DFT results

As measured, Au (Fm-3m) has a work function of 5.1 eV (photoelectric).
Q: What does PBE give for the (311) Au surface (d_slab = 13.8 Å)?
A: The work function is 5.03 eV.

Q: What does r2SCAN give for the (001) surface of Ru2GeSi in P21 (4.8 Å film)?
A: The work function is 4.72 eV.

As measured, N1 W1 (phase not stated) has a work function of 5 eV.
Task: estimate the PBE result for the (10-10) hexagonal N1 W1 surface in No. 186 (d_slab = 10.0 Å).
Answer: work function 4.83 eV

Experimentally, the (110) surface of Mo (Im-3m) has a work function of 4.95 eV ((110) face).
Q: What does PBE give for the (110) Mo surface (d_slab = 17.9 Å)?
A: The work function is 4.57 eV.